1. dicalcium cuprate (space group Immm, No. 71), ε_biax = -1% in the (100) plane: DFT (PBEsol) (remark: without LO-TO splitting) ω_max(Γ) 692 1/cm; vs observed: unstrained Ca2CuO3 (Immm): highest zone-centre phonon 670 cm⁻¹ (powder, FTIR transmission)
2. Ir3Rh (space group Pm-3m, No. 221): DFT (LDA) (remark: without LO-TO splitting) ω_max(Γ) 220 1/cm
3. Cs4Mg2SnSi (space group Amm2): DFT (r2SCAN) (remark: without LO-TO splitting) ω_max(Γ) 356 1/cm
4. ordered CdSe0.6Te0.4 (space group R3m, No. 160), uniaxial ε_[0001] = +1.5%, ε_⊥ = 0: MACE-MPA-0 (machine-learned potential) (remark: without LO-TO splitting) ω_max(Γ) 174 1/cm
5. Cd6ZnS7 (space group R3m, No. 160): PET-OMat-S (machine-learned potential) (remark: without LO-TO splitting) ω_max(Γ) 304 1/cm
6. Sr2SnPbSi (space group Pm, No. 6), ε_biax = -1.2% in the (010) plane: DFT (r2SCAN) (remark: without LO-TO splitting) ω_max(Γ) 292 1/cm
7. Hf2AlSi2 (space group Immm), +1.6% biaxial strain in the (010) plane: PET-MAD-S 1.6 (machine-learned potential) (remark: without LO-TO splitting) ω_max(Γ) 444 1/cm
8. AuCuHgGeS4 (space group I-4, No. 82), lattice parameters set to AuCuHgSiS4 values: DFT (r2SCAN) (remark: without LO-TO splitting) ω_max(Γ) 375 1/cm
9. NaScAg2Cl6 (space group R3, No. 146), ε_biax = -0.75% in the (0001) plane: DFT (r2SCAN) (remark: without LO-TO splitting) ω_max(Γ) 286 1/cm
10. TaWSe2Te2 (space group P3m1, No. 156), ε_biax = -1% in the (0001) plane: rVV10 (remark: without LO-TO splitting) ω_max(Γ) 258 1/cm
11. thortveitite-type Sc2Ge2O7 (space group C2/m), -3% biaxial strain in the (100) plane: DFT (PBEsol) (remark: without LO-TO splitting) ω_max(Γ) 1000 1/cm
12. Cu2HgIn2Se3S2 (space group Cm, No. 8): PET-OMAD-S (machine-learned potential) (remark: without LO-TO splitting) ω_max(Γ) 310 1/cm
13. Hf2AgCu (space group P4mm, No. 99): DFT (r2SCAN) (remark: without LO-TO splitting) ω_max(Γ) 172 1/cm
14. MoPt (space group P-6m2, No. 187), lattice parameters set to MoRu values: PET-MAD-S 1.6 (machine-learned potential) (remark: without LO-TO splitting) ω_max(Γ) 266 1/cm
15. beta-strontium carbodiimide, under an applied pressure of 4 GPa: DFT (PBEsol) (remark: without LO-TO splitting) ω_max(Γ) 2082 1/cm
16. Cs2MoOF5 (space group I4mm, No. 107), ε_biax = -2.4% in the (001) plane: DFT (PBEsol) (remark: without LO-TO splitting) ω_max(Γ) 933 1/cm
17. O3-sodium cobalt oxide (space group R-3m, No. 166), ε_biax = -2% in the (0001) plane: DFT (PBEsol) (remark: without LO-TO splitting) ω_max(Γ) 594 1/cm; vs observed: unstrained NaCoO2 (alpha, three-layer hexagonal cell, R-3m): highest zone-centre phonon 586.4 cm⁻¹ (powder, 300 K, Raman)
18. LaFCl2 (space group P63/mmc, No. 194): HSE06+D3 (remark: without LO-TO splitting) ω_max(Γ) 336 1/cm
19. thallium mononitrate (space group R3m, No. 160): DFT (PBEsol) (remark: without LO-TO splitting) ω_max(Γ) 1338 1/cm
20. Cs2Pb2BrCl5 (space group Cm, No. 8): DFT (PBEsol) (remark: without LO-TO splitting) ω_max(Γ) 224 1/cm
21. Ca2PI (space group P-3m1, No. 164): DFT (r2SCAN) (remark: without LO-TO splitting) ω_max(Γ) 268 1/cm
22. Mo3S4SeTe (space group Cm, No. 8), under an applied pressure of 6 GPa: r2SCAN+D3(BJ) (remark: without LO-TO splitting) ω_max(Γ) 455 1/cm
23. Ni5PdB6 (space group Cm): PET-OMat-S (machine-learned potential) (remark: without LO-TO splitting) ω_max(Γ) 740 1/cm
24. Sr4Sn2TeSe5 (space group C2/m), on the lattice of Ca4Sn2TeSe5: MACE-MPA-0 (machine-learned potential) (remark: without LO-TO splitting) ω_max(Γ) 195 1/cm